Calculated properties

LaTiAl4 in P6/mmm, +3% uniaxial strain along [11-20] by PBEsol -> density of states within about 0.2 eV of the Fermi energy 0.649 states/eV per atom, ΔE vs. the undeformed cell 7.394 meV per atom, applied uniaxial stress (σ > 0 for tension) 3.942 GPa
cassiterite (SnO2) by PBE -> ΔHf -1.64 eV atom⁻¹ [measured: formation enthalpy -580.7 kJ/mol (tetragonal, 298 K)]
orthorhombic Pb2ZrTiO6 in Pmm2, (001) plane strained biaxially by +2.4% by SevenNet-l3i5 (machine-learned potential) -> V/N 14.5 Å³ per atom
orthorhombic ScCrB4 in Pmmm by MACE-MPA-0 (machine-learned potential) -> lowest zone-center optical phonon frequency (negative if imaginary) 243.9 1/cm
tetragonal CaPbTi2O6 in P4mm, P = 2.5 GPa by PBE (remark: doubtful) -> electron effective mass m* 0.74 m_0
Au2NiSn in C2/m, at 0.5 GPa by PBEsol -> density of states within about 0.2 eV of the Fermi energy 0.633 states/eV per atom, mean Fermi velocity ⟨vF⟩ 5.158 10⁵ m/s
Ti3S5Se, sheet by r2SCAN -> CBM depth below vacuum 5.69 eV
edgarbaileyite (Hg6Si2O7), -0.8% uniaxial deformation along [100] by LDA -> electron effective mass m* 0.66 m_0
tetragonal PtGeSe2 in P4mm by rVV10 -> V/N 23.1 Å³ per atom
zinc blende AgI, (001) plane strained biaxially by +1.5% by PBE -> V/N 36.6 Å³ per atom [measured: unstrained AgI (F-43m): volume 34.31 Å³/atom (diffraction)]
LiSbZr2O6 in P4/mmm by SevenNet-0 (machine-learned potential) -> lowest zone-center optical phonon frequency (negative if imaginary) -277.9 1/cm
monoclinic In6PAs2Sb3 in Cm, (100) plane strained biaxially by -1% by r2SCAN -> lattice parameter a 5.914 Å, unit-cell edge length b 5.802 Å, c-axis lattice parameter 18.10 Å, mass density 6.604 g cm⁻³, average distance from each atom to its closest neighbor 2.767 Å, shortest In nearest-neighbour distance 2.641 Å
orthorhombic Mg6LaPd in Amm2, P = 1.5 GPa by PBE (remark: doubtful) -> total density of states (TDOS) at EF 0.665 states/eV per atom
monoclinic TaNb2VO10 in Pm by PET-OMat-S+D3(BJ) (machine-learned potential) -> lowest zone-center optical phonon frequency (negative if imaginary) -78.66 1/cm
tetragonal IrAg2CuAl2 in P-4m2, P = 16 GPa by LDA -> density of states within about 0.2 eV of the Fermi energy 0.302 states/eV per atom
cubic MgTi2O4, (001) plane strained biaxially by -0.8% by PBE -> V/N 11.1 Å³ per atom
orthorhombic HfZr3C2N2 in Pmm2, lattice fixed to that of HfTi3C2N2 by PBEsol -> average distance from each atom to its closest neighbor 2.155 Å, average distance from the Zr site to its 6 nearest neighbors 2.176 Å
trigonal PbMoSe4 in P3m1 by PET-MAD-S 1.6 (machine-learned potential) (remark: doubtful: it includes the strain energy of another functional's geometry) -> ΔHf -0.14 eV atom⁻¹
monoclinic ZrGeSi2O8 in C2/m, P = 6 GPa by r2SCAN -> reciprocal of the direction-averaged inverse hole effective mass 1.483 m_0
Pt2Ni2GeSi3 in Pm by LDA -> calculated bandgap energy 0.00 eV
TiNbMo2 in Imm2, -0.8% uniaxial strain along [100] by SCAN -> calculated bandgap energy 0.00 eV
monoclinic Ge3Si7 in Cm, +2.4% uniaxial deformation along [100] by LAK -> calculated minimum direct band gap 1.076 eV
orthorhombic HfVSi2 in Cmmm by rVV10 -> total density of states (TDOS) at EF 0.524 states/eV per atom, mean Fermi velocity ⟨vF⟩ 3.866 10⁵ m/s
Ni3Cu3Sn2 in Amm2, -1.5% biaxial strain in the (001) plane by PET-OMat-S (machine-learned potential) -> ΔE vs. the undeformed cell 3.446 meV per atom, half-trace of the in-plane stress tensor (compression negative) -2.721 GPa